First-principles data

ordered PtGe₀.₁₂₅Si₀.₈₇₅ [Pm], shear strain of +3% between the [100] and [001] directions
functional: DFT-PBE
density of states within about 0.4 eV of the Fermi level: 0.255 states/eV per atom

TiMo₃Ge₈ [Pm], ε_[100] = -3%, uniaxial
functional: MS2
density of states within about 0.4 eV of the Fermi level: 0.368 states/eV per atom

Al3PN4 [P3m1]
functional: DFT-PBEsol
remark: doubtful
density of states within about 0.4 eV of the Fermi level: 0.130 states/eV per atom

HfTi₂N₃ [P-3m1]
functional: DFT (r2SCAN)
density of states within about 0.4 eV of the Fermi level: 0.379 states/eV per atom

YFe₃ [R-3m]
functional: DFT (r2SCAN)
density of states within about 0.4 eV of the Fermi level: 0.757 states/eV per atom
spin polarisation near the Fermi level: -59.27 %
largest spin moment on one atom: 2.634 μB
lab value: ordered moment = 1.77 μB (polycrystal, for Fe, 2 K, mean over Fe sites)

Nb3CN2 [Pmmn], -1% biaxial strain in the (001) plane
functional: DFT-PBE
density of states within about 0.4 eV of the Fermi level: 0.453 states/eV per atom
energy relative to the unstrained cell: 3.616 meV/atom
mean in-plane stress, positive in tension: -5.508 GPa

Co3Sn2S2 [R-3m], spins alternating (0001) planes
functional: DFT-PBE
density of states within about 0.4 eV of the Fermi level: 0.548 states/eV per atom
largest spin moment on one atom: 0.210 μB
lab value: Co3Sn2S2 (rhombohedral shandite, R-3m): ordered moment = 0.3 μB (for Co, earlier transport measurements as cited)

ordered Si₃.₅Ge₁.₅C₂ [R3m], biaxial ε_∥ = -0.75%, (0001) plane
functional: DFT (r2SCAN)
density of states within about 0.4 eV of the Fermi level: 0.215 states/eV per atom

As2AlB3N6 [P3m1], at 2 GPa
functional: r2SCAN+D3(BJ)
density of states within about 0.4 eV of the Fermi level: 0.176 states/eV per atom

β-Cu₂As₂O₇
functional: PBE+D3(BJ)
remark: not the ground state
density of states within about 0.4 eV of the Fermi level: 0.154 states/eV per atom
spin polarisation near the Fermi level: -7.78 %
largest spin moment on one atom: 0.608 μB

ordered Ta₀.₅Nb₀.₅C [P-6], uniaxial strain ∥ [0001]: +2.25%, transverse dimensions constant
functional: DFT-PBEsol
density of states within about 0.4 eV of the Fermi level: 0.565 states/eV per atom

Hf2TiWSi8 [C222], +3.38% shear strain between [001] and [100]
functional: DFT (r2SCAN)
density of states within about 0.4 eV of the Fermi level: 0.285 states/eV per atom

Ti₄Nb₂C₃N₃ [Pm], biaxial ε_∥ = +0.8%, (001) plane
functional: DFT-PBEsol
density of states within about 0.4 eV of the Fermi level: 0.336 states/eV per atom
energy relative to the unstrained cell: 2.082 meV/atom
mean in-plane stress, positive in tension: 4.290 GPa

CoZnO₂ [P3m1], NSP calculation
functional: DFT (r2SCAN)
density of states within about 0.4 eV of the Fermi level: 0.614 states/eV per atom
energy relative to the ferromagnetic start: 1588 meV per Co atom

MoP [P6₃/mmc], optimized from the NiAs prototype
functional: DFT-PBEsol
density of states within about 0.4 eV of the Fermi level: 0.408 states/eV per atom
energy relative to the P63/mmc structure: 32.26 meV/atom

FePt3Pd2 [Pmmm], on the lattice of FePt3Ni2
functional: WC
remark: doubtful: the average over energy may be far from the value at the Fermi level itself, and can even change the other way
density of states within about 0.4 eV of the Fermi level: 1.085 states/eV per atom
spin polarisation near the Fermi level: -8.78 %